Calculated properties

Task: estimate the GW (G0W0 from r2SCAN) result for Sn4PtS10 in C2/m.
Answer: theoretical band gap 2.33 eV

Task: estimate the r2SCAN-L result for cubic Cd1 Cu4 Hf1 in F4̄3m, #216.
Answer: theoretical band gap 0.00 eV

Q: What does HSE06 give for tetragonal Cu3 Pt4 in I4/mmm, #139 (constrained to the Au₄Cu₃ lattice) (remark: doubtful: it relaxed to a cell whose proportions differ from the given one's by over 8%)?
A: The theoretical band gap is 0.00 eV.

Task: estimate the GW (G0W0 from PBE) result for CsCl-type IrAl (ε_biax = +1.5% in the (111) plane, all other strains zero).
Answer: theoretical band gap 0.00 eV

Task: estimate the HSE06 result for Ta in Im-3m (-0.5% biaxial strain in the (111) plane).
Answer: theoretical band gap 0.00 eV
In the lab, unstrained Ta (Im-3m) shows a band gap of 0 eV (a metal, no gap).

Q: What does PBEsol give for monoclinic Cd1 Nb2 O6 in C2/m, #12 ((001) plane strained biaxially by -3.6%)?
A: The theoretical band gap is 3.45 eV.

Task: estimate the HSE06 result for La2Rh4PtBi3 in P-4m2.
Answer: theoretical band gap 0.00 eV

Q: What does r2SCAN+D3(BJ) give for C5FeO5 in C2/c?
A: The theoretical band gap is 3.87 eV.

Task: estimate the M11 result for rhombohedral AgBiSe₂ in R3̄m, #166 (1.5 GPa).
Answer: theoretical band gap 4.84 eV
As measured, AgBiSe2 (P-3m1) at ambient pressure has a band gap of 0.6 eV (at an unstated temperature).

Q: What does PBEsol give for triclinic As3 Mg2 P1 Sn2 in P1, #1?
A: The theoretical band gap is 0.65 eV.

Task: estimate the HISS result for cubic BaZrO₃ in Pm3̄m, #221 ((110) plane strained biaxially by -1%).
Answer: theoretical band gap 5.47 eV
Experiment gives unstrained BaZrO3 (cubic perovskite, Pm-3m) a band gap of 5.3 eV.

Q: What does TM give for cubic Ge1 O3 Zr1 in Pm3̄m, #221?
A: The theoretical band gap is 1.36 eV.

Q: What does LDA give for C4H6 in C2/m?
A: The theoretical band gap is 4.05 eV.

Q: What does PBEsol+DMFT give for tetragonal Hf1 Ni2 Si2 in I4/mmm, #139 (uniaxial [100] strain of +1.5%)?
A: The theoretical band gap is 0.00 eV.

Q: What does HISS give for Sc3CoAg2 in Cmmm (+2.4% biaxial strain in the (001) plane)?
A: The theoretical band gap is 0.00 eV.

Q: What does GLLB-SC give for trigonal Ca₂CN₂H₂ in P3̄m1, #164 (constrained to the Sr₂CN₂H₂ lattice)?
A: The theoretical band gap is 6.07 eV.

Task: estimate the r2SCAN+D3(BJ) result for monoclinic Ag1 Br6 Pd1 in C2/m, #12 ((001) plane strained biaxially by +1%).
Answer: theoretical band gap 0.00 eV

Q: What does HSE06+D3 give for triclinic C₂H₆N₁₀O₂ in P1̄, #2 (ε_biax = +2% in the (001) plane, all other strains zero)?
A: The theoretical band gap is 4.72 eV.

Q: What does rev-vdW-DF2 give for monoclinic C1 Cl3 F3 Ge1 in C2/m, #12 (uniaxial [100] strain of +2%)?
A: The theoretical band gap is 4.77 eV.

Q: What does MS1 give for Cs2FeF5 in P4/mmm?
A: The theoretical band gap is 2.33 eV.

Task: estimate the BEEF-vdW result for tetragonal Cr2 Fe1 Pt9 in P4/mmm, #123.
Answer: theoretical band gap 0.00 eV

Task: estimate the B3PW91 result for trigonal Hg2 S1 Se3 Zn2 in P3m1, #156 ((0001) plane strained biaxially by +0.8%).
Answer: theoretical band gap 1.11 eV

Q: What does HSE06 give for orthorhombic Ta₃N₅ ([001], [010] shear strain component = +6.75%)?
A: The theoretical band gap is 2.20 eV.

Task: estimate the r2SCAN0 result for monoclinic Ca4 Ge1 S3 Te2 in C2, #5.
Answer: theoretical band gap 3.41 eV